{"compound": "Ca2Nb2O7", "space_group": "Fd-3m", "system": "+1% biaxial strain in the (110) plane", "method": "MACE-MPA-0+D3(BJ) (machine-learned potential)", "cell volume per atom [Å³ per atom]": 13.5, "observed": "unstrained Ca2Nb2O7 (Fd-3m): volume = 12.56 Å³/atom (diffraction)"}
{"compound": "Mg5ZnO6", "space_group": "Cmmm, orthorhombic", "method": "DFT-PBEsol", "ΔE_f [eV per atom]": -2.59}
{"compound": "monoclinic LiBO2", "system": "biaxially strained by -1.5% in the (001) plane, cell otherwise fixed", "method": "GLLB-SC", "computed min. direct gap [eV]": 9.783, "observed": "unstrained LiBO2 (P21/c): optical gap = 7.56 eV (vacuum-UV transmission cutoff)"}
{"compound": "Al7P4As2Sb", "space_group": "Cm, monoclinic", "method": "GFN1-xTB (tight binding)", "Hill-averaged shear modulus G_H [GPa]": 31.94, "aggregate Young's modulus Y (VRH) [GPa]": 83.13, "polycrystalline Poisson's ratio ν (Hill average)": 0.301, "theoretical Vickers hardness (H_v, empirical model) [GPa]": 4.823, "v_L (polycrystal) [km/s]": 5.947, "transverse acoustic velocity v_T in polycrystalline form [km/s]": 3.171}
{"compound": "CsCl-type NiAl", "method": "DFT-r2SCAN", "electronic DOS in a window of about ±0.2 eV centered on the Fermi energy [states/eV per atom]": 0.404, "Fermi velocity averaged over the Fermi surface [10⁵ m/s]": 7.495}
{"compound": "BaAu2Se2", "space_group": "I4/mmm, tetragonal", "method": "DFT-PBE", "cell volume per atom [Å³ per atom]": 24.9}
{"compound": "MnCo", "space_group": "R-3m, rhombohedral", "system": "uniaxial [11-20] strain of +2%", "method": "MEAM (force field)", "E_strain [meV atom⁻¹]": 2.378, "uniaxial stress (+ tensile, − compressive) [GPa]": 3.225}
{"compound": "CuPt-ordered Ga2PAs", "system": "in the Al2PAs lattice", "method": "DFT-PBEsol", "Hill-averaged shear modulus G_H [GPa]": 47.35, "aggregate Young's modulus Y (VRH) [GPa]": 116.6, "stiffness matrix element C11 [GPa]": 143.3, "stiffness matrix element C12 [GPa]": 41.20, "stiffness matrix element C13 [GPa]": 32.41}
{"compound": "TiMoN", "space_group": "Imma, orthorhombic", "method": "DFT-r2SCAN", "cell volume per atom [Å³ per atom]": 12.0}
{"compound": "Sn2Ga2O5", "space_group": "P-3m1", "system": "on the lattice of Ge2Ga2O5", "method": "vdW-DF-cx", "remark": "doubtful", "electronic DOS in a window of about ±0.2 eV centered on the Fermi energy [states/eV per atom]": 0.135}
{"compound": "Ru5Pt3", "space_group": "Pmm2, orthorhombic", "system": "uniaxial [100] strain of -1%", "method": "DFT-PBE", "electronic DOS in a window of about ±0.2 eV centered on the Fermi energy [states/eV per atom]": 1.201, "E_strain [meV atom⁻¹]": 1.648, "uniaxial stress (+ tensile, − compressive) [GPa]": -3.722}
{"compound": "Sr2TiSnO6", "space_group": "I4/m, tetragonal", "system": "uniaxial [001] strain of +1%", "method": "DFT-PBE", "remark": "doubtful", "orientationally averaged effective hole mass (harmonic average) [m_e]": 1.786}